According to HSE06, RbNaO [R-3m] has a cell volume per atom of 23.2 A^3/atom.
According to r2SCAN+D3(BJ), CdI2-type HfS2 ((0001) in-plane biaxial strain of +1.5%, no out-of-plane cell relaxation) has a calculated minimum direct band gap of 2.209 eV.
At the r2SCAN level, CaZrBi2 [C2/m] shows a cell volume per atom of 30.0 A^3/atom.
At the LDA level, MnAl [Pm-3m] (+2% biaxial strain in the (111) plane, other dimensions held) (remark: without LO-TO splitting) shows a top zone-centre optical mode of 348 cm⁻¹.
At the HSE06 level, ScLa2Y [P4/mmm] shows a formation enthalpy of 0.04 eV atom⁻¹.
At the LDA level, CsKH2I4 [I422] shows a cell volume per atom of 34.4 A^3/atom.
At the PET-OMat-S (machine-learned potential) level, Pd2Ga3 [P-3m1] shows a polycrystalline shear modulus in the Voigt-Reuss-Hill approximation of 29.34 GPa, a polycrystalline Young's modulus (Hill) of 80.04 GPa, an elastic constant C11 of 129.6 GPa, an elastic constant C12 of 72.53 GPa, an elastic constant C13 of 75.97 GPa and an elastic constant C33 of 188.7 GPa.
At the HSE06 level, perovskite SrFeO3 (uniaxial strain ∥ [001]: +3%) shows a cell volume per atom of 11.4 A^3/atom.
According to PBEsol, Al4NiZn3 [P4/mmm] (remark: without LO-TO splitting) has a top zone-centre optical mode of 284 cm⁻¹.
According to PBEsol, Ba3SrGa4Si4 [P-6m2] (uniaxial strain ∥ [0001]: -1.5%) (remark: without LO-TO splitting) has a top zone-centre optical mode of 353 cm⁻¹.
At the PBEsol level, CdBeSeTe [P3m1] shows a cell volume per atom of 25.0 A^3/atom.
According to MACE-MPA-0 (machine-learned potential), Li2InAlSe3S [P1] has a bulk modulus K of 34 GPa.
At the PET-OMat-S (machine-learned potential) level, Pb3P4 [P-43m] (remark: without LO-TO splitting) shows a top zone-centre optical mode of 275 cm⁻¹.
At the G0W0+BSE level, BaGeAs2O8 [C2/m] shows a binding energy E_bind of the lowest momentum-direct exciton of 0.757 eV, an excitation energy of the lowest-lying bright excitonic state of 5.801 eV and a refractive index at 589 nm including excitonic effects of 1.773.
According to PBEsol, MgCdZn2O4 [I-42m] (remark: without LO-TO splitting) has a top zone-centre optical mode of 543 cm⁻¹.
According to r2SCAN+D3(BJ)-ATM, Sr3VPO8 [R3m] has a cell volume per atom of 13.3 A^3/atom.
According to PBEsol, Zn3STe2 [P63mc] has a cell volume per atom of 24.9 A^3/atom.
According to r2SCAN, InAl3Sb4 [I-42m] ((100) plane strained biaxially by -2%) has a static εr of 12.5.
According to r2SCAN+D3(BJ)-ATM, Cs2ZnCl4 [I4/mmm] (remark: doubtful) has a mh* (harmonic average over directions) of 1.284 m₀.
According to r2SCAN, LaScPt2Zn [I-4m2] has a min. optical phonon freq. at Γ (imag. as negative) of 70.96 cm⁻¹.
Experimentally, ZnS (8H, P63mc) at ambient pressure has a band gap of 3.83 eV. At the optPBE-vdW level, 8H-ZnS [P63mc] (at 6 GPa) shows a calculated band gap of 2.33 eV.
At the HSE06 level, Al2Ir [Pmmm] shows a mean density of states in a window of roughly ±0.2 eV centred on EF of 0.240 states/eV per atom.
According to r2SCAN, ZrCdAg2 [I-4m2] has a cell volume per atom of 19.0 A^3/atom.
According to vdW-DF, Sr2IrRhN2 [Pmmm] has a cell volume per atom of 19.4 A^3/atom.
According to HSE06, Ir3In2Al [P4/mmm] has a mean density of states in a window of roughly ±0.2 eV centred on EF of 0.246 states/eV per atom.
At the PET-MAD-S 1.6 (machine-learned potential) level, Hg3Cd5S8 [R3m] shows an elastic constant C44 of 11.17 GPa, an isotropic Poisson ratio (VRH) of 0.395, a longitudinal wave velocity of the polycrystalline aggregate of 3.626 km/s, a vt (polycrystal) of 1.509 km/s and a ΘD (elastic) of 172.3 K.
According to WC, PtZn2Ga [P4/mmm] has a mean density of states in a window of roughly ±0.2 eV centred on EF of 0.236 states/eV per atom.
According to r2SCAN+D3(BJ), Ba3Sb2O8 [R-3m] has a cell volume per atom of 17.3 A^3/atom.
In experiments on CsZn4P3 (P4/mmm), the volume is 21.56 Å³/atom (200 K, diffraction). According to r2SCAN, CsZn4P3 [R-3m] has a cell volume per atom of 21.4 A^3/atom.
According to PBEsol, AlIn3Te4 [Pm-3m] has a unit-cell parameter a of 6.074 Å, a volumetric mass density of 6.533 g/cc and a mean nearest-neighbour distance of 3.037 Å.
According to r2SCAN, Ti3Co4Zn [R-3m] has a formation enthalpy of -0.38 eV atom⁻¹.
At the TASK level, AlB2N3 [I-4m2] ((110) plane strained biaxially by +2.25%) shows a calculated minimum direct band gap of 4.779 eV.